1. monoclinic Ge5SiP6 in Cm, No. 8, two-dimensional structure, 2 layers thick: HSE06@PBE ionisation energy 5.2 eV
2. hcp Ru in P63/mmc, (0001) surface, 17.2 Å film: EAM (force field) surface energy σ 3.0 J/m²
3. Na3PaF8 in I4/mmm, neutral F vacancy, 24-atom cell: PBEsol total magnetic moment per cell 1 μB, max. atomic spin moment ms 0.498 μB
4. B2 CoAl in Pm-3m, No. 221, (110) facet, t_film = 10.1 Å: PBE WF 4.9 eV
5. rhombohedral ScInO3 in R-3, No. 148, (0001) facet, t_film = 4.8 Å: LDA ionisation energy 5.8 eV
6. monoclinic Nb6AsP5 in C2, No. 5: revPBE ΔEf -1.0 eV per atom
7. monoclinic LiAg3Cl4 in C2/m, No. 12, (100) facet, t_film = 6.4 Å: PET-OMat-S+D3(BJ) (machine-learned potential) surface energy σ 0.5 J/m²
8. α-quartz SiO2 in P3121, No. 152: BKS (force field) mean atomic volume 13 A^3/atom [measured: volume 12.58 Å³/atom (diffraction)]
9. orthorhombic Ta2WSi6 in C222, No. 21, (001) facet, t_film = 19.6 Å: PBE (remark: doubtful: it includes the strain energy of another functional's geometry) surface energy σ 2.3 J/m²
10. Ga2AlPAs2 in Pm: PBEsol mean atomic volume 22 A^3/atom
11. cubic ordered Mg0.75Cd0.25O in Pm-3m, No. 221, point defect Mg_Cd (q = 0), 32-atom simulation cell: PBEsol average outward breathing displacement of the defect's nearest neighbours -0.116 Å, greatest distance moved by any host atom 0.116 Å
12. trigonal ZrWC in P3m1, No. 156, (11-20) facet, t_film = 6.3 Å: PBE surface energy σ 2.6 J/m²
13. Bi3SbSe3Te3, two-dimensional structure: PBEsol (remark: doubtful) ionisation energy 5.7 eV
14. rock-salt NbC in Fm-3m, No. 225, (001) facet, t_film = 11.1 Å: SevenNet-l3i5 (machine-learned potential) surface energy σ 1.6 J/m² [measured: NbC (Fm-3m): mean surface energy 2.35 J/m²]
15. ZnCd5O6 in P31m: WC calculated bandgap energy 0.0 eV [measured: ZnCd5O6 (alloy, Fm-3m): optical gap 2.88 eV (film, optical absorption)]
16. ordered Cd0.5Zn0.5Te, (110) surface slab, with a thickness of about 9 Å: revPBE electron affinity 3.4 eV